We ran r2SCAN on CuMnO₆W [P2₁] and found that its formation energy per atom is -1.82 eV atom⁻¹.
Experimentally, Fe2O5Sr3 (Immm) has an ordered moment of 2.76 μB (for Fe, 1.4 K, neutron powder diffraction). We ran HSE06+D3 on Fe₂O₅Sr₃ [Immm] and found that its largest local moment is 3.38 μ_B, its magnetisation μ0M is 0.00 T and its min(E_non-FM) − EFM is -116 meV per magnetic atom.
We ran r2SCAN on H₃MgY₂ [P4/nmm] and found that its magnetic moment per atom is 0.00 μB/atom.
When KAg2Br3 [Immm] is calculated with r2SCAN+rVV10, the calculated bandgap is 1.56 eV.
We ran r2SCAN on FeNb3Se6 [P6322] and found that its magnetic moment per atom is 0.00 μB/atom.
When nitrogen dioxide [P2₁/m] is calculated with r2SCAN+D4, the magnetic moment per atom is 0.00 μB/atom.
When iron indium selenide [R3m] is calculated with r2SCAN+rVV10, the mean atomic volume is 26.0 Å³/atom.
When NaMnCl3 [R3c] is calculated with r2SCAN+U, the magnetic moment per atom is 0.00 μB/atom.
We ran r2SCAN on ordered Na₁.₅Li₀.₅O [P4₂/mnm] and found that its formation energy per atom is -1.40 eV atom⁻¹.
We ran r2SCAN on F₅Mn₂ [C2/c] and found that its magnetic moment per atom is 0.00 μB/atom.
We ran HSEsol on Cd₃In₂S₆ [R3] and found that its calculated Eg^dir is 2.22 eV, its D_calc is 4.49 g cm⁻³ and its decomposition energy (negative if stable) is 48 meV atom⁻¹.
We ran r2SCAN+rVV10 on CrO₄S [C2/c] and found that its largest local moment is 3.11 μ_B, its magnetisation μ0M is 0.00 T and its min(E_non-FM) − EFM is -7 meV per magnetic atom.
We ran r2SCAN on Li₂Pd [P6/mmm] and found that its formation energy per atom is -0.34 eV atom⁻¹.
We ran r2SCAN+rVV10 on Se₄V [C2/c] and found that its mean atomic volume is 25.4 Å³/atom.
When lithium manganese(III) oxide [P2₁/c] is calculated with r2SCAN linear response, the width of the magnon spectrum calculated by linear response is 120 meV, the θCW (linear response) is 185 K and the spin-wave speed c from linear-response exchange parameters is 14.0 km s⁻¹.
When NiSi(BO3)2 [R-3] is calculated with r2SCAN+U (remark: the magnetic order is undecided), the magnetic moment per atom is 0.20 μB/atom.
When Ag₅PmZn [P4₂/mmc] is calculated with PBEsol (remark: 4f moments left out), the magnetic moment per atom is 0.00 μB/atom.
We ran HSEsol on AsSr [P6̄2m] and found that its calculated bandgap is 0.64 eV.
When Ni₂SnZr₂ [P4/mbm] is calculated with PBE, the calculated bandgap is 0.00 eV.
When GaO₆OsSr₂ [P4/mmm] is calculated with r2SCAN, the mean atomic volume is 12.1 Å³/atom.
We ran r2SCAN+U on Ca2VO4 [P42/ncm] and found that its mean atomic volume is 12.1 Å³/atom.
When F₃NaPb [R3c] (compare: mixture) is calculated with RPBE against the same mixture, the energy above the competing-phase mixture (RPBE) is -19 meV atom⁻¹.
We ran r2SCAN+rVV10 on BaSe3 [P-421m] and found that its magnetic moment per atom is 0.00 μB/atom.
We ran r2SCAN with independent particles and r2SCAN's gap, where absorption reaches 1 per μm on lanthanum chromate(V) [I4₁/amd] (gap: own, wavelength: 589, thickness: 500) and found that its threshold energy hν for an absorption coefficient of 1 per micron is 1.88 eV.